DFT (PBE) gives AgFeGa4Se8 (space group P1) an a-axis length of 5.484 Å, a cell length b of 7.045 Å and a cell length c of 10.47 Å.
DFT (PBEsol) predicts that a substitutional Si impurity at the As site in K3As (space group P6_3/mmc) (1/6 substitution) has an a-axis length of 5.777 Å, a cell length c of 10.32 Å, an average distance from the dopant site to its 11 nearest neighbors of 3.633 Å and a relative change in volume per atom of 2.194 %.
PBE+D3(BJ) gives a substitutional Al impurity at the vanadium site in TiVS4 (space group P-3m1) (-2.4% biaxial strain in the (0001) plane, 1/4 doping) an a-axis length of 3.181 Å, a cell length c of 11.30 Å, an average distance from the dopant site to its 6 nearest neighbors of 2.346 Å and a relative change in volume per atom of 0.512 %.
DFT (r2SCAN) gives InAl3AsSb3 (space group R3m) an a-axis length of 4.349 Å and a cell length c of 42.71 Å.
DFT (r2SCAN) gives B2 RuAl (space group Pm-3m) an a-axis length of 2.982 Å, a density of 8.019 g/cm3, an average nearest-neighbor distance ⟨d_NN⟩ of 2.583 Å and a minimum atomic pair distance r_min of 2.583 Å. In the lab, it shows a = 2.992 Å (diffraction) and a density of 7.95 g/cm³ (B2).
DFT (LDA) gives BaCO3 (space group Pnma) an a-axis length of 6.167 Å, a cell length b of 5.273 Å, a cell length c of 8.893 Å, a density of 4.532 g/cm3, an average nearest-neighbor distance ⟨d_NN⟩ of 1.570 Å and a minimum atomic pair distance r_min of 1.291 Å. Experiment gives it a = 6.436, b = 5.31, c = 8.912 Å (298 K, diffraction, on the paper's own axes) and a density of 4.3 g/cm³ (witherite).
r²SCAN+D3(BJ) predicts that a substitutional P impurity at the Te site (site 8 of 8) in WMo2SnTe8 (space group Pm) (1/16 substitution) has an a-axis length of 6.273 Å, a cell length b of 3.541 Å, a cell length c of 14.29 Å, an average distance from the dopant site to its 3 nearest neighbors of 2.438 Å and a relative change in volume per atom of -1.414 %.
rev-vdW-DF2 gives a substitutional I impurity at the Te site (next to 3 Nb) in NbWTe4 (space group P-6m2) (1/16 substitution) an a-axis length of 3.599 Å, a cell length c of 14.02 Å, an average distance from the dopant site to its 3 nearest neighbors of 2.858 Å and a relative change in volume per atom of 0.795 %.